Simulation summary

According to DFT-r2SCAN, orthorhombic EuPdIn₂ (Cmcm, No. 63) has a heat of formation of -0.72 eV/atom.
At the DFT-r2SCAN level, TcOF2 (Cc) shows a largest site-resolved magnetic moment of 1.20 Bohr magnetons, a magnetization of 0.00 T and an energy gain of the FM state over the most stable alternative spin configuration of -340 meV per magnetic atom.
According to DFT-r2SCAN, 413 MAX phase AlTi₄N₃ has a compression modulus of 213 GPa. Measurements on it find a bulk modulus of 216 GPa (powder, synchrotron X-ray diffraction in a diamond anvil cell to 55 GPa).
According to DFT-PBE, monoclinic RbNbMo₂S₃ (P2₁/m, No. 11) has a mass density of 4.62 g/cm3, an E_hull (compound itself excluded from the hull) of 93 meV per atom, a cohesive energy of 5.06 eV/atom and an electronic density of states at the Fermi level N(E_F) of 0.53 per eV per atom.
At the DFT-PBE level, rhombohedral Tl₄Te₃S₈ (R3̄m, No. 166) shows a net magnetic moment μ of 0.00 μ_B/atom.
At the DFT-r2SCAN level, NaGeON (Pca21) shows a heat of formation of -1.18 eV/atom.
At the DFT-r2SCAN level, tetragonal TiZnGa₂ (P4/mmm, No. 123) shows a mass density of 7.07 g/cm3, an E_hull (compound itself excluded from the hull) of -8 meV per atom, a cohesive energy of 3.37 eV/atom and an electronic density of states at the Fermi level N(E_F) of 0.26 per eV per atom.
According to DFT-r2SCAN, Na3ZrF6 (C2/m) has a mass density of 3.23 g/cm3, an E_hull (compound itself excluded from the hull) of 126 meV per atom and a cohesive energy of 4.65 eV/atom.
At the r²SCAN+rVV10 level, monoclinic AgPd₂Br₅ (C2/c, No. 15) shows a volume per atom of 26.5 Å3/atom.
At the r²SCAN+rVV10 level, Ba2GaO3Cl (P4/nmm) shows a mass density of 5.82 g/cm3, an E_hull (compound itself excluded from the hull) of 28 meV per atom and a cohesive energy of 5.22 eV/atom.
At the DFT-HSE06 level, tetragonal Rb₃VO₄ (I4̄2m, No. 121) shows a theoretical smallest direct gap of 5.29 eV.
At the r²SCANh level, trigonal CuScS₂ (P3m1, No. 156) shows a theoretical smallest direct gap of 2.46 eV and a mass density of 3.94 g/cm3. In experiments on it, the smallest direct gap is 2.3 eV (optical absorption).
At the DFT-r2SCAN level, orthorhombic K₂ZnSn (Cmcm, No. 63) shows a theoretical E_gap of 0.43 eV.
According to PBE+U linear response, Monte Carlo, tetragonal Fe₃O₄ (I4₁/amd, No. 141) (transition: Curie) has a Curie temperature from linear response of 277 K. Experiment gives Fe3O4 (Fd-3m) a Curie temperature of 860 K (bulk).
At the r²SCAN+D4 level, monoclinic Hg₇O₆Cl₂ (C2, No. 5) shows a mass density of 9.35 g/cm3.
According to r²SCAN+U, trigonal LiCrF₄ (P3, No. 143) (remark: the magnetic order is undecided) has a net magnetic moment μ of 0.17 μ_B/atom.
At the r²SCAN+U level, MnF2 (Fm-3m) shows a volume per atom of 11.6 Å3/atom. Measurements on MnF2 (P42/mnm) find a volume of 13.10 Å³/atom (diffraction).
According to r²SCAN+rVV10, rhombohedral LiRuF₆ (R3̄, No. 148) has a heat of formation of -2.36 eV/atom.
According to DFT-PBE, Tm3NiGe3 (C2/c) has a heat of formation of -0.80 eV/atom.
According to DFT-PBEsol, cubic Mg₂₄Al₅ (I4̄3m, No. 217) has a net magnetic moment μ of 0.00 μ_B/atom.
At the r²SCAN+rVV10 level, rhombohedral CsTlPb₂F₆ (R3, No. 146) shows a mass density of 7.06 g/cm3, an E_hull (compound itself excluded from the hull) of 28 meV per atom and a cohesive energy of 3.97 eV/atom.
According to r²SCAN+rVV10, rhombohedral LiRhZr₂S₆ (R3̄, No. 148) has a theoretical smallest direct gap of 1.63 eV.
At the DFT-HSE06 level, orthorhombic CsNa₂AuO₂ (Pnnm, No. 58) shows a theoretical smallest direct gap of 3.18 eV.
At the r²SCAN+rVV10 level, RbNaMn2P2 (P4/nmm) shows a heat of formation of -0.68 eV/atom.